Calculations on CaAl2S4 (Cccm) with DFT (PBEsol) yield a G_Hill of 26.40 GPa, a Young's modulus E in the Hill approximation of 66.11 GPa, a frequency of the highest optical mode at Γ in the computed cell of 513.7 cm⁻¹, a VRH Poisson's ratio of 0.252, a longitudinal acoustic velocity (polycrystalline average) of 5.659 km/s and a polycrystalline shear wave velocity of 3.257 km/s. Calculations on the Ba-Sr-In compound BaSrIn2 (P4/mmm, No. 123) with rMS-RPBEl yield a ΔHf of -0.44 eV per atom. With DFT (r2SCAN), we obtain for the Cu-Au-Sn compound Cu3Au2Sn (C2/m, No. 12) ((010) biaxial strain, ε = -1%) a longest Au–X distance (X = first-shell neighbor) of 3.131 Å. With DFT (r2SCAN), we obtain for BeOsSi (beryllium osmium silicide) (I4mm, No. 107) a hole effective mass (harmonic mean over directions) of 0.298 m_e. Calculations on Au5Pt3 (P4/mmm) with DFT (r2SCAN) yield a theoretical density of 19.64 g cm⁻³, a mean distance to the closest neighbouring atom of 2.850 Å, a unit-cell parameter a of 2.851 Å, a unit-cell edge length c of 16.33 Å and an average Au-site bond length (12 nearest neighbors) of 2.871 Å. With DFT (r2SCAN), we obtain for MoS2 (molybdenum sulfide) (P42/mnm, No. 136) a theoretical density of 4.795 g cm⁻³, a mean distance to the closest neighbouring atom of 2.381 Å, a unit-cell parameter a of 5.839 Å, a unit-cell edge length c of 3.251 Å and an average S-site bond length (3 nearest neighbors) of 2.385 Å. In the lab, MoS2 (molybdenite, P63/mmc) shows a density of 4.998 g/cm³ (299 K). With r2SCAN+D3(BJ), we obtain for In2PAs (P3m1, No. 156) ((0001) biaxial strain, ε = -1.2%) a calculated VBM–CBM gap of 0.52 eV. With HISS, we obtain for paratellurite (TeO2) a calculated Eg^dir of 4.819 eV. As measured, it has a smallest direct gap of 3.79 eV (alpha-TeO2 (paratellurite), powder, diffuse reflectance spectroscopy). Calculations on TaAsP (P4/nmm, No. 129) with PET-OMat-S (machine-learned potential) yield a ΔHf of -0.43 eV per atom. With DFT-LDA, we obtain for InGa3PSb3 (Amm2) (remark: doubtful: it includes the strain energy of another functional's geometry) a ΔHf of -0.08 eV per atom. With DFT (PBEsol), we obtain for NaLiZnSe2 (sodium lithium zinc selenide) (P3m1, No. 156) a volume per atom of 20.5 Å³/atom. Calculations on NiNb (P21/m) with DFT (r2SCAN) yield a density of states N(E) averaged over approximately EF ± 0.2 eV of 1.038 states/eV per atom, a Fermi velocity averaged over the Fermi surface of 3.058 10⁵ m/s, a G_Hill of 66.84 GPa, a Young's modulus E in the Hill approximation of 180.7 GPa, a VRH Poisson's ratio of 0.352 and a longitudinal acoustic velocity (polycrystalline average) of 5.720 km/s. When NiNb (amorphous) is measured, the Young's modulus is 129 GPa. Calculations on Sb4O2S2TeSe (Cm, No. 8) (+1% [010] uniaxial strain) with PET-OMat-S+D3(BJ) (machine-learned potential) yield a volume per atom of 23.1 Å³/atom. With r2SCAN+D3(BJ), we obtain for S (P42/mnm, No. 136) (remark: doubtful) a unit-cell edge length c of 2.997 Å. With DFT (r2SCAN), we obtain for Y2AgF8 (yttrium silver fluoride) (C2/m, No. 12) (in the unit cell of La2AgF8) a minimum optical phonon frequency ω_min at the Γ point (imaginary modes negative) of 67.13 cm⁻¹. With PET-MAD-S 1.6 (machine-learned potential), we obtain for PtS (P42/m) (-3% uniaxial strain along [110]) an E(ε) − E(0) of 6.957 meV/atom and a uniaxial stress σ (positive in tension) of -4.211 GPa. Calculations on Cu2ZnCl4 (I-42m) with DFT (r2SCAN) yield a compression modulus of 26 GPa. Calculations on the W-Al compound WAl2 (Cmcm, No. 63) (at a pressure of 3 GPa) with r2SCAN+rVV10+SOC yield a volume per atom of 14.7 Å³/atom. With DFT (PBEsol), we obtain for Na2LaTlI6 (R3) (at 3 GPa) a volume per atom of 35.8 Å³/atom. Calculations on Ti6MoAlC4 (P-6m2) with HISS yield a volume per atom of 12.3 Å³/atom. Calculations on ScZn3GaS6 (scandium zinc gallium sulfide) (R3m, No. 160) with hybrid DFT (HSE06) yield a ΔHf of -1.13 eV per atom. Calculations on PtSeS (P3m1) with rVV10 yield a density of states N(E) averaged over approximately EF ± 0.4 eV of 0.219 states/eV per atom, a frequency of the highest optical mode at Γ in the computed cell of 293.9 cm⁻¹ and a formation energy referenced to the P-3m1 phases of PtS2 and PtSe2 of 10.65 meV/atom. With DFT (r2SCAN), we obtain for NbRh2 (Cmcm) (on the lattice of WRh2) (remark: without LO-TO splitting) an ω_max(Γ) of 235 cm⁻¹. With DFT (r2SCAN), we obtain for the Mn-Sn compound Mn3Sn (Fm-3m, No. 225) (remark: not the ground state) a volume per atom of 16.3 Å³/atom. In the lab, Mn3Sn (P63/mmc) shows a volume of 15.77 Å³/atom (diffraction).